| formula | space group | experiment | method | result |
|---|---|---|---|---|
| orthorhombic CsTiF$_{5}$ | No. 62 | - | hybrid DFT (HSE06) | theoretical minimum vertical gap between the valence and conduction bands 6.61 eV |
| rhombohedral NaSr$_{3}$RuO$_{6}$ | No. 167 | volume 13.94 Å³/atom (diffraction) | DFT (r2SCAN) | cell volume per atom 14.0 A^3/atom |